Computed values

crystal, space group, functional, remark, formation energy [eV/atom], expt.
Ta3Ru4Al, R-3m, TM, doubtful: it includes the strain energy of another functional's geometry, -0.5, -
RbSb, P2_12_12_1, r²SCAN, -, -0.6, "formation enthalpy -100 kJ/mol, or -0.5182 eV/atom (298.15 K, National Bureau of Standards selected value)"
Ta3Al2C, P4132, HSE06, doubtful: it includes the strain energy of another functional's geometry, -0.6, -
ZrW2CrMo2N6, P312, MACE-MPA-0 (machine-learned potential), -, -0.5, -